Within r2SCAN+D3(BJ), C2H6Hg2O6S2 (C2/c) (pressurized to 6 GPa) is found to have a harmonic mean of the directional hole effective masses of 1.639 m_0. Within r2SCAN+D3(BJ), C9H7N3 (P-1) (remark: doubtful) is found to have a harmonic mean of the directional hole effective masses of 4.493 m_0. ZnLiRbTe2 (I-4m2) was studied in r2SCAN (remark: doubtful), where its harmonic mean of the directional hole effective masses equals 0.530 m_0. Within vdW-DF3-opt2, C16H12O2Se9 (P-1) (on the lattice of C16H12O2S9) (remark: doubtful: the cell isn't fully relaxed) is found to have a harmonic mean of the directional hole effective masses of 1.538 m_0. CsGeO6Cl (P312) (uniaxial strain ε = -0.8% along [11-20]) was studied in mBEEF (remark: doubtful), where its harmonic mean of the directional hole effective masses equals 6.183 m_0. Within PBEsol, PdLa4O7 (C2/m) (uniaxial strain ε = -1.5% along [100]) is found to have a harmonic mean of the directional hole effective masses of 1.913 m_0, an elastic strain energy of 1.870 meV/atom and a stress along the uniaxial loading direction (positive for tension) of -2.597 GPa. SrTiO3 (P4mm) (on the lattice of BaTiO3) was studied in PBEsol (remark: doubtful), where its harmonic mean of the directional hole effective masses equals 1.261 m_0. Within PBEsol, HfSn2O4 (P4_2/mbc) is found to have a harmonic mean of the directional hole effective masses of 1.200 m_0, a Voigt–Reuss–Hill shear modulus of 15.26 GPa, a Hill Young's modulus EH of 42.15 GPa, a C11 of 63.90 GPa and a C12 of 63.21 GPa. Within LDA, SnSeO (P31) is found to have a harmonic mean of the directional hole effective masses of 1.263 m_0. Cs2H2Te (C2/c) was studied in PBEsol (remark: doubtful), where its harmonic mean of the directional hole effective masses equals 1.796 m_0. Within r2SCAN+D4, Bi2SbGaS6 (R3m) (pressurized to 3 GPa) is found to have a harmonic mean of the directional hole effective masses of 0.406 m_0. Within rVV10, rocksalt calcium oxide (-1.2% isotropic strain within the (110) plane) is found to have a harmonic mean of the directional hole effective masses of 0.876 m_0, an elastic strain energy of 3.088 meV/atom and a ⟨σ∥⟩ (tension positive) of -2.984 GPa. ordered Cs0.5Rb0.5HCl2 (I422) (pressurized to 0.5 GPa) was studied in HSE06 (remark: doubtful), where its harmonic mean of the directional hole effective masses equals 1.577 m_0. MgBa2Se2F2 (P-4m2) was studied in MS0 (remark: doubtful), where its harmonic mean of the directional hole effective masses equals 1.275 m_0. Within PBEsol, ordered Mg0.5Cd0.25Zn0.25S (Cm) (pressurized to 6 GPa) is found to have a harmonic mean of the directional hole effective masses of 0.488 m_0. In3Ga4P6As (R3m) (+3% biaxial strain in the (0001) plane, other dimensions held) was studied in r2SCAN, where its harmonic mean of the directional hole effective masses equals 0.162 m_0, its elastic strain energy equals 23.18 meV/atom and its ⟨σ∥⟩ (tension positive) equals 4.931 GPa. CaPbTeO6 (P312) was studied in r2SCAN+D3(BJ), where its harmonic mean of the directional hole effective masses equals 4.157 m_0. Experiment gives InP (P63mc) a hole mass of 0.25 m_e (nanostructure, in the basal plane, magneto-photoluminescence up to 29 T). wurtzite indium phosphide (P6_3mc) (strained +2.25% in shear between [0001] and [1-100]) was studied in optB86b-vdW, where its harmonic mean of the directional hole effective masses equals 0.136 m_0. Within LDA, Hf2SnS2Se4 (P3m1) (remark: doubtful: the gap is so narrow that the bands may be inverted) is found to have a harmonic mean of the directional hole effective masses of 0.250 m_0. Within mBJ, Ca2SrBaP2O (I4mm) is found to have a harmonic mean of the directional hole effective masses of 0.468 m_0. Within mBJ, Sn2MgCaO6 (Pmn2_1) (cell parameters taken from CaMgTi2O6) (remark: doubtful) is found to have a harmonic mean of the directional hole effective masses of 2.622 m_0. GaTlLi2Se4 (Aem2) was studied in r2SCAN, where its harmonic mean of the directional hole effective masses equals 0.771 m_0. Within mBEEF, Al4CN2Se (I-42m) (remark: doubtful) is found to have a harmonic mean of the directional hole effective masses of 0.697 m_0. Within r2SCAN+D3(BJ)-ATM, Ti4N2O5 (I4cm) (cell parameters taken from Zr4N2O5) is found to have a harmonic mean of the directional hole effective masses of 1.747 m_0.